DFT results

Compound; Space group; System; Method; Remark; Volume [Å³/atom]; experiment
H₈NbSb; #65; -; optB88-vdW; -; 10; -
AlCu; Pm-3m; -; PET-MAD-S 1.6 (machine-learned potential); -; 13; AlCu (C2/m): volume = 14.03 Å³/atom (diffraction)
V3Ga; P63/mmc; -; SevenNet-0 (machine-learned potential); -; 14; -
rhenium hexachloride; #148; -; rev-vdW-DF2; -; 24; -
CGe₃; #11; -; DFT (r2SCAN); -; 18; -
InAlSb2; P-4m2; -0.5% uniaxial strain along [100]; PBE+D3(BJ); -; 32; -
Mo₂Nb; #69; -; PET-MAD-S 1.6 (machine-learned potential); -; 16; -
2H-silicon carbide; #186; -1.2% [11̄00] uniaxial strain; EDIP (force field); -; 10; unstrained SiC (P63mc): volume = 10.34 Å³/atom (diffraction)
L12 HfRh₃; -; -; LAK; -; 16; volume = 14.96 Å³/atom (diffraction)
BRe₃; #63; -; PET-OMat-S (machine-learned potential); -; 13; volume = 12.21 Å³/atom (diffraction)
PtSb; #216; -; LAK; -; 28; PtSb (P63/mmc): volume = 20.20 Å³/atom (diffraction)
ordered Sn₀.₂Si₀.₃Ge₀.₅; #119; -2.4% [110] uniaxial strain; DFT-PBEsol; -; 24; -
K2PtH6; Fm-3m; -; DFT-PBEsol; -; 14; -
zirconium ditelluride; #227; -; SevenNet-l3i5 (machine-learned potential); -; 32; -
orthorhombic ZnSiN2; Pna21; +1% biaxial strain in the (001) plane; SevenNet-l3i5 (machine-learned potential); -; 11; -
Ba₂NbO₆P; #123; -; DFT-PBE; -; 14; -
TiNiSi2; Pmn21; -0.8% biaxial strain in the (001) plane; CHGNet 0.3.0 (machine-learned potential); doubtful: it relaxed to a cell whose proportions differ from the given one's by over 8%; 13; -
wurtzite AlSb; P63mc; -; DFT-PBEsol; -; 29; AlSb (F-43m): volume = 28.86 Å³/atom (diffraction)
S₈TaTi₃; #164; -; DFT (LDA); -; 17; -
NbS₄Sc; #82; -; PBE+D3(BJ); -; 26; -
trichromium silicide; #225; (110) biaxial strain, ε = +1%; MS2; doubtful; 12; unstrained Cr3Si (Pm-3n): volume = 11.81 Å³/atom (diffraction)
ordered Hf₀.₅Ti₀.₅SSe; #5; -; PET-OMat-S (machine-learned potential); -; 31; -
tetragonal potassium hexafluoroantimonate; #132; -; SevenNet-l3i5 (machine-learned potential); -; 18; -
wolframite-type scandium tantalate; #13; (001) biaxial strain, ε = -4.5%; DFT-PBEsol; -; 11; -
Mg2ZnO3; P-3m1; -; DFT (LDA); -; 9; -
CdGe₂O₄Sn; #8; -; rev-vdW-DF2; -; 15; -
O₄PbSn₃; #160; under an applied pressure of 1 GPa; rev-vdW-DF2; -; 21; -
Ir2GeSi; Pmn21; -; DFT-PBEsol; -; 15; -
SiO2; P212121; +0.75% biaxial strain in the (100) plane; non-SCC DFTB (tight binding); -; 14; unstrained SiO2 (P212121): volume = 15.57 Å³/atom (diffraction)
Y2TaNbO8; C2; +2% biaxial strain in the (001) plane; SevenNet-l3i5 (machine-learned potential); -; 13; -
FeRhSc; #74; (001) biaxial strain, ε = -3%; DFT-PBE; -; 15; -
zinc-blende GaSb; F-43m; +1% biaxial strain in the (001) plane; DFT (LDA); -; 28; -